Q: What does HSE12s give for TiNiGe [Pnma] (+2% uniaxial strain along [010], other dimensions held)?
A: The calculated band gap is 0.0 eV.

Task: estimate the HSE06 result for Sr$_2$Bi$_2$O$_7$ [Imma] (ε$_{biax}$ = -1% in the (010) plane).
Answer: calculated band gap 1.8 eV

Q: What does GW (G0W0@HSE06) give for Ga$_5$Al$_2$PAs$_6$ [R3m]?
A: The calculated band gap is 2.0 eV.

Q: What does HSE06 give for Hf$_3$TiC$_2$N$_2$ [P4/mmm]?
A: The calculated band gap is 0.0 eV.

Task: estimate the r²SCAN-L result for PtNi$_2$ [Cmcm].
Answer: calculated band gap 0.0 eV

Task: estimate the r²SCAN0 result for TlSbTeO$_6$ [P312].
Answer: calculated band gap 4.3 eV

Q: What does r²SCAN+D3(BJ) give for Ca3SiO [Imma]?
A: The calculated band gap is 0.3 eV.
When it is measured, the band gap is 0.87 eV (powder, diffuse reflectance).

Task: estimate the vdW-DF3-opt2 result for HgZnSTe [I2$_1$2$_1$2$_1$] (remark: doubtful: the gap is so narrow that the bands may be crossed or inverted).
Answer: calculated band gap 0.1 eV

Q: What does HSE06 give for IrCu8 [I4/mmm]?
A: The calculated band gap is 0.0 eV.

Task: estimate the HSE06 result for SiS$_2$ [C222$_1$].
Answer: calculated band gap 3.8 eV

Q: What does GW (G0W0@r²SCAN) give for HgZn$_3$SeTe$_3$ [R3m] (P = 3 GPa)?
A: The calculated band gap is 0.8 eV.

Q: What does r2SCAN give for BaSrCrTaO$_6$ [F$\bar{4}$3m] (P = 6 GPa) (remark: not the ground state)?
A: The calculated band gap is 1.9 eV.

Task: estimate the PBEsol result for Al$_3$Ni$_2$ [Immm].
Answer: calculated band gap 0.0 eV

Q: What does LDA give for Al$_2$GaPO$_7$ [Cm]?
A: The calculated band gap is 4.6 eV.

Task: estimate the HISS result for FeCo$_3$Cu$_2$ [P2/m].
Answer: calculated band gap 0.0 eV

Q: What does r2SCAN give for Rh2O3(II)-type In$_2$O$_3$ (biaxially strained by +4.5% in the (001) plane, cell otherwise fixed)?
A: The calculated band gap is 1.0 eV.
Experimentally, unstrained In2O3 (Ia-3) has a band gap of 2.89 eV.

Q: What does HSE06 give for MgSnSe2 [R-3m] (at 2 GPa)?
A: The calculated band gap is 0.4 eV.

Q: What does HISS give for CuGa$_3$As$_2$Te$_2$ [P$\bar{4}$m2]?
A: The calculated band gap is 1.3 eV.

Q: What does WC give for Lu$_2$PdAg [P4/mmm] (constrained to the Sc$_2$PdAg lattice)?
A: The calculated band gap is 0.0 eV.

Q: What does LDA give for CdZnSeTe [Pmm2] (ε$_{biax}$ = +2% in the (001) plane)?
A: The calculated band gap is 0.3 eV.

Task: estimate the r²SCANh result for HgMoO$_4$ [C2/c].
Answer: calculated band gap 3.3 eV

Q: What does r2SCAN give for Zr$_3$NbSi$_4$ [Pm]?
A: The calculated band gap is 0.0 eV.

Q: What does MS-PBEl give for Mg$_3$BN$_3$ [P4/mmm] (P = 16 GPa)?
A: The calculated band gap is 0.4 eV.

Q: What does RS-DDH give for tetragonal scheelite BiVO$_4$ (-1% uniaxial deformation along [001])?
A: The calculated band gap is 3.3 eV.

Task: estimate the r2SCAN result for Pb$_3$Sn$_2$SeTe$_4$ [I4mm].
Answer: calculated band gap 0.4 eV

Task: estimate the HSE06 result for TaNbWMo [I4/mmm] (biaxially strained by -1.5% in the (001) plane, cell otherwise fixed).
Answer: calculated band gap 0.0 eV

Q: What does HSE06 give for Mg$_3$Cd$_3$S$_4$Te$_2$ [P3m1]?
A: The calculated band gap is 1.4 eV.

Task: estimate the HSE06 result for Mg$_2$Cd$_3$Se$_5$ [I$\bar{4}$m2] (ε$_{biax}$ = +0.5% in the (001) plane).
Answer: calculated band gap 2.2 eV

Q: What does HSE06 give for Heusler MnRh$_2$Ge?
A: The calculated band gap is 0.0 eV.

Task: estimate the MS1 result for AlB2-type TiB2 [P6/mmm] (-2.25% uniaxial strain along [11-20]).
Answer: calculated band gap 0.0 eV
Measurements on unstrained TiB2 (P6/mmm) find a band gap of 0 eV (a metal, no gap).

Q: What does BEEF-vdW give for HgZn2CdSSe3 [Cm]?
A: The calculated band gap is 0.3 eV.

Task: estimate the r²SCAN0+SOC result for In$_3$Al$_2$Sb$_2$As$_3$ [R3m].
Answer: calculated band gap 0.8 eV